DFT results

Sr2PdZnN [P4/mmm] was studied in DFT-HSE06, where its volume equals 21.8 Å3/atom.
Within DFT-r2SCAN, ZnBeSe₂ [Pmn2₁, no. 31] is found to have a volume of 19.8 Å3/atom.
Within DFT-HSE06, RuCaN [P4₂/mmc, no. 131] is found to have a volume of 15.6 Å3/atom.
Within r2SCAN+rVV10, WTa₄ [R3̄m, no. 166] is found to have a volume of 17.5 Å3/atom.
Ti2PtNiCu2Al2 [P-4m2] was studied in DFT-r2SCAN, where its volume equals 13.6 Å3/atom.
Zr2MoRh [Fm-3m] was studied in DFT-HSE06, where its volume equals 17.7 Å3/atom.
InNi₄Sc [Cmmm, no. 65] was studied in MACE-MPA-0 (machine-learned potential), where its volume equals 14.6 Å3/atom.
RuCd2 [P4/mmm] was studied in DFT-PBEsol, where its volume equals 20.6 Å3/atom.
Within WC, GaAl3P3N [Pmm2] is found to have a volume of 17.4 Å3/atom.
Within DFT-PBEsol, IrCuLaP₂ [I4̄m2, no. 119] is found to have a volume of 16.3 Å3/atom.
Within HSEsol, AlW₂C [Cm, no. 8] is found to have a volume of 12.8 Å3/atom.
AlPdTi [P6₃/mmc, no. 194] (+1% equibiaxial strain in (0001)) was studied in PET-OMAD-S (machine-learned potential), where its volume equals 15.1 Å3/atom.
Experimentally, NiBaO3 (P63/mmc) has a volume of 13.20 Å³/atom (diffraction). 2H-NiBaO₃ [P6₃/mmc, no. 194] was studied in HISS+SOC, where its volume equals 13.0 Å3/atom.
HgRb₂F₆ [Fm3̄m, no. 225] was studied in PET-MAD-S 1.6 (machine-learned potential), where its volume equals 18.1 Å3/atom.
SnZr₂C MAX phase [P6₃/mmc, no. 194] was studied in DFT-r2SCAN, where its volume equals 18.1 Å3/atom.
Experiment gives InN (P63mc) a volume of 15.39 Å³/atom (diffraction). Within PBE0, InN [F-43m] is found to have a volume of 15.5 Å3/atom.